- SnGe2Se2Te in No. 156, bismuth substitutional on germanium (Bi_Ge) (site 2 of 4), 1 of 12 replaced: r2SCAN substitution energy 0.36 eV
- ordered CdS0.5Se0.5(1 1 0) surface in No. 141, 7.8 Å slab: HISS (remark: doubtful: this k-mesh is coarse for a metal) electron affinity χ 4.51 eV
- RbCrVCl6 in No. 149: r2SCAN+rVV10 largest single-site spin moment (m_max) 2.966 μ_B
- NaH3O2 in No. 61, neutral missing hydrogen atom (V_H) (site 3 of 3), 48-atom simulation cell: LC-ωPBE calculated energy of the lowest unoccupied state relative to the highest occupied state 8.104 eV, total magnetization of the cell 1 μ_B
- Sc4PtCu2Al(11-20) surface in No. 166, 11.5 Å slab: r2SCAN+SOC work function φ 3.69 eV
- thortveitite-type Sc2Si2O7, chromium substitutional on scandium (Cr_Sc), 1 of 8 replaced: HSE06 calculated largest energy gap near the Fermi level 5.267 eV, calculated energy of the lowest unoccupied state relative to the highest occupied state 5.267 eV, total magnetization of the cell 3 μ_B, largest single-site spin moment (m_max) 2.641 μ_B
- Zr3Fe in No. 123: PBEsol elastic stiffness constant C12 72.90 GPa, elastic stiffness constant C13 80.37 GPa, elastic stiffness constant C33 165.1 GPa, elastic stiffness constant C44 34.97 GPa, largest single-site spin moment (m_max) 0.688 μ_B, Hill-averaged Poisson ratio 0.340
- Ca2PdPtAu2Al4 in No. 38: PET-MAD-S 1.6 (machine-learned potential) polycrystalline transverse sound velocity 1.975 km s⁻¹, Debye temperature ΘD from the average sound velocity 245.2 K
- MgSnC2O6 in No. 148, aluminum substitutional on carbon (Al_C), 1 of 14 replaced: r2SCAN average of the 3 shortest interatomic distances from the doping site 1.873 Å, change in cell volume per atom 2.139 %
- AgP2BiS6 in No. 2, titanium substitutional on bismuth (Ti_Bi), 1 of 4 replaced: HSE06 calculated largest energy gap near the Fermi level 2.361 eV, calculated energy of the lowest unoccupied state relative to the highest occupied state 2.361 eV, total magnetization of the cell 1 μ_B, largest single-site spin moment (m_max) 0.873 μ_B [lab value: undoped AgP2BiS6 (P-1): band gap = 1.7 eV (powder, 295 K, diffuse reflectance)]
- ordered W0.125Mo0.875 in No. 166, neutral missing molybdenum atom (V_Mo) (site 2 of 3), 32-atom simulation cell: r2SCAN average outward movement of the atoms coordinating the defect site -0.011 Å, maximum atomic displacement in the host lattice 0.032 Å
- RhPt3Sb8(0001) surface in No. 148, 3.7 Å slab: r2SCAN calculated electronic band gap 0.00 eV
- InGaS3 in No. 169, ruthenium substitutional on indium (Ru_In), 1 of 6 replaced: r2SCAN (remark: doubtful: the moment doesn't fit the electron count, so bands are partly filled on this k-mesh) total magnetization of the cell 0.875 μ_B, largest single-site spin moment (m_max) 0.502 μ_B
- AlBiS2 in R-3m: rev-vdW-DF2 (remark: doubtful: it includes the strain energy of another functional's geometry) formation energy per atom -0.92 eV/atom
- TaFeGa5 in No. 123: PBEsol density of states N(E) averaged over approximately EF ± 0.4 eV 0.524 states/eV per atom
- RbCdIrCl6 in P312: r2SCAN+rVV10 (remark: doubtful) conduction-band effective mass 4.25 mₑ
- wolframite-type ScTaO4 in P2/c: r2SCAN mean bond length at the Sc site for 6-fold coordination 2.123 Å
- LaAu2ZnAl, (100) film, about 8 Å thick, with Si for the outermost Al: r2SCAN density of states N(E) averaged over approximately EF ± 0.2 eV 0.501 states/eV per atom
- W3Ru3Pt2 in Pmmm, neutral Pt vacancy, 32-atom cell, from the pure elements: r2SCAN energy of formation 3.97 eV
- Y6GaSn2 in P-62m, neutral Ga-on-Sn antisite, 27-atom cell: r2SCAN density of states N(E) averaged over approximately EF ± 0.4 eV 1.207 states/eV per atom
- Ti5TaN6 in C2/m, neutral He interstitial, 36-atom cell: BEEF-vdW density of states N(E) averaged over approximately EF ± 0.4 eV 0.435 states/eV per atom
- In5GaSe4S2 in No. 156, neutral missing sulfur atom (V_S) (site 2 of 2), 36 atoms per supercell, pure elements as reference: HSE06+D3(BJ) (remark: doubtful: it includes the strain energy of another functional's geometry) energy of formation 3.09 eV
- MgZn4S4Te(11-20) surface in No. 160, 7.9 Å slab: PBEsol+D3(BJ) VBM depth below vacuum 5.46 eV
- MgMnSi(1 0 0) surface in No. 129, 3.8 Å slab: BEEF-vdW density of states N(E) averaged over approximately EF ± 0.2 eV 0.747 states/eV per atom, spin polarization near the Fermi level -39.08 %, largest single-site spin moment (m_max) 2.825 μ_B
- SiBiTe3 in P-31m: r2SCAN+rVV10 formation energy per atom -0.22 eV/atom
- SrMoO4(0 0 1) surface in No. 14, 7.0 Å slab: r2SCAN+rVV10 electron affinity χ 3.28 eV
- ilmenite-type ZnGeO3 in No. 148: SevenNet-0 (machine-learned potential) GH 35.86 GPa, aggregate Young's modulus Y (VRH) 100.2 GPa, elastic stiffness constant C11 313.1 GPa, elastic stiffness constant C12 152.5 GPa, elastic stiffness constant C13 87.45 GPa, elastic stiffness constant C33 224.0 GPa
- BaHSeI in No. 36: PBEsol (remark: doubtful) conduction-band effective mass 0.69 mₑ
- Au4LiPd2 in No. 71: r2SCAN theoretical density 14.82 g/cm³, mean nearest-neighbour distance 2.799 Å, lattice constant a 2.819 Å, length of lattice vector b 3.998 Å, lattice parameter c 20.03 Å, mean bond length at the Li site for 12-fold coordination 2.811 Å
- CsLi2BiBr6(11-20) surface in No. 148, 10.4 Å slab: HISS VBM depth below vacuum 7.71 eV
- Mg3Y3CuSi2 in No. 189, hafnium substitutional on yttrium (Hf_Y), 1 of 9 replaced: r2SCAN substitution energy 1.12 eV
- Ag7CuAu in No. 8: PBEsol polycrystalline longitudinal sound velocity 3.830 km s⁻¹, polycrystalline transverse sound velocity 1.664 km s⁻¹, Debye temperature ΘD from the average sound velocity 221.4 K